Calculated properties

GaAlNAs (Pm), S replacing As (S_As) (next to 3 Al and 1 Ga), 12.5% S doping | PBEsol | electronic DOS in a window of about ±0.4 eV centered on the Fermi energy: 0.080 states/eV per atom
rock-salt barium selenide (Fm-3m) | HSE06@PBE | calculated largest eigenvalue gap in the neighborhood of the Fermi level: 2.713 eV | calculated gap between the highest occupied and lowest unoccupied levels: 2.713 eV [expt.: band gap = 3.58 eV]
ScHf2Zr2AlN2 (P3m1) | PBE (remark: doubtful: it includes the strain energy of another functional's geometry) | formation energy from the elements: -1.06 eV atom⁻¹
GaAlP2 (R3m), (11-20) surface, 5.8 Å film | PBEsol | E_vac − E_VBM: 5.56 eV